Formula  Space group  System  Functional  Average volume per atom [Å3/atom]  measured
Cs$_{2}$KSnOF$_{5}$  I4mm  under uniaxial strain of -0.8% in the [110] direction  PBEsol  19.3  -
Ge$_{3}$Sn$_{2}$SeTe$_{4}$  Imm2  -  PBEsol  27.3  -
WPtNi2Al4  R3m  -  SevenNet-0 (machine-learned potential)  13.5  -
C$_{14}$H$_{12}$N$_{2}$O$_{4}$  P-1  -  r2SCAN+D3(BJ)  9.2  volume 9.58 Å³/atom (150 K, diffraction)
MgScPt$_{2}$Ga$_{2}$  P-3m1  -  PBEsol  16.4  -
Ti$_{2}$AlC MAX phase  P6$_{3}$/mmc  -  optPBE-vdW  14.1  -
Sc$_{6}$S$_{2}$Se$_{2}$Te$_{5}$  C2/m  -  HSE06+D3  27.5  -
Ru$_{3}$Ni$_{3}$Ge$_{2}$Si$_{2}$  Cm  biaxial ε$_{∥}$ = -1%, (010) plane  HSE06  13.4  -